DFT results

NbZr₂SiO₈ (I4̄)
functional: DFT-PBE
remark: doubtful: it includes the strain energy of another functional's geometry
formation energy: -2.9 eV per atom

Mg₂Zn (P6̄m2)
functional: DFT-PBE
V/N: 20 A^3/atom

HgZnTe₂ (P6₃mc)
functional: DFT-PBE
V/N: 33 A^3/atom

ZnIn2Se4 (Aem2), +2.4% biaxial strain in the (001) plane, other dimensions held
functional: SCAN
me*: 0.14 m0

TlGaBi₂ (P4̄m2)
functional: vdW-DF-cx
remark: doubtful
mean density of states in a window of roughly ±0.2 eV centred on EF: 0.456 states/eV per atom
average Fermi velocity: 7.256 10⁵ m/s

PtNi (R3̄m)
functional: WC
mean density of states in a window of roughly ±0.2 eV centred on EF: 1.540 states/eV per atom
average Fermi velocity: 3.202 10⁵ m/s
electron spin polarization in an energy window around EF: -65.02 %
maximum site-projected spin moment: 0.794 μ_B
experiment: Ni0.5Pt0.5 (alloy, Fm-3m): ordered moment = 0.28 μB (for Ni, magnetic diffuse neutron scattering)

W₂TaSi₃ (Cm)
functional: PET-OMAD-S (machine-learned potential)
lowest ω_opt(Γ) (< 0 if imaginary): 124.7 cm-1

Hf₄ZrN₅ (R3̄m), at 3 GPa
functional: rev-vdW-DF2
mean density of states in a window of roughly ±0.2 eV centred on EF: 0.295 states/eV per atom

LiMg₆InO₈ (P4/mmm)
functional: DFT-PBE
V/N: 10 A^3/atom

L12 ScGa₃
functional: DFT-PBEsol
remark: doubtful
average Fermi velocity: 6.870 10⁵ m/s

LuAlO₃ (C2/m)
functional: HSE06@PBE
theoretical electronic band gap: 6.1 eV

TaN (P6₃mc)
functional: MACE-MPA-0 (machine-learned potential)
remark: doubtful: it relaxed to a cell whose proportions differ from the given one's by over 8%
energy difference ΔE with respect to the P6̄2m phase: 202.2 meV atom⁻¹

WSiC₂ (P3m1), shear strain of +2.25% between the [112̄0] and [0001] directions
functional: DFT-PBEsol
mean density of states in a window of roughly ±0.4 eV centred on EF: 0.326 states/eV per atom
strain energy per atom: 0.497 meV atom⁻¹
shear stress: -0.295 GPa

BN (Fmm2), at 2 GPa
functional: DFT (LDA)
V/N: 8 A^3/atom
experiment: BN (F-43m) at ambient pressure: volume = 5.91 Å³/atom (diffraction)

TiMoCo₂ (Fm3̄m)
functional: WC
mean density of states in a window of roughly ±0.2 eV centred on EF: 0.806 states/eV per atom
average Fermi velocity: 2.953 10⁵ m/s
electron spin polarization in an energy window around EF: 37.17 %
maximum site-projected spin moment: 1.414 μ_B

Ga₂Al₅As₇ (C2), 48% unlike-species pairs, C2 ordering
functional: DFT-PBE
harmonic average of the effective mass of holes over crystal directions: 0.201 m0

hcp Pd (P6₃/mmc)
functional: SevenNet-l3i5 (machine-learned potential)
Voigt–Reuss–Hill shear modulus: 49.11 GPa
E_VRH: 133.9 GPa
elastic stiffness constant C11: 242.9 GPa
elastic stiffness constant C12: 145.6 GPa
elastic stiffness constant C13: 110.0 GPa
elastic stiffness constant C33: 256.6 GPa
experiment: Pd (Fm-3m): shear modulus = 43 GPa (polycrystal); Pd (fcc, Fm-3m): Young's modulus = 124 GPa

ZB GaAs, (001) biaxial strain, ε = +0.75%
functional: rSCAN
theoretical lowest direct band-gap energy E_dir: 0.792 eV
experiment: unstrained GaAs (F-43m): band gap = 1.42 eV (300 K, bulk)

PbSnI₄ (R3̄m), (0001) biaxial strain, ε = +0.5%
functional: rev-vdW-DF2
me*: 0.33 m0

IrTe2 (P-3m1), -0.75% biaxial strain in the (11-20) plane
functional: r²SCAN+D3(BJ)
V/N: 24 A^3/atom
experiment: unstrained IrTe2 (C2): volume = 23.77 Å³/atom (100 K, diffraction)

LiBiTi2O6 (Pmm2), +2.4% uniaxial strain along [100], other dimensions held
functional: SevenNet-0 (machine-learned potential)
strain energy per atom: 3.452 meV atom⁻¹
σ (uniaxial, tension positive): 3.335 GPa

Ga2AlP3 (P3m1), +1% biaxial strain in the (11-20) plane
functional: GFN1-xTB (tight binding)
V/N: 22 A^3/atom

Sc₃Ga₂N₅ (C2/m)
functional: DFT-PBEsol
V/N: 11 A^3/atom

CoNi3O6 (Pm)
functional: DFT-r2SCAN
net spin moment: 0.3 μB per atom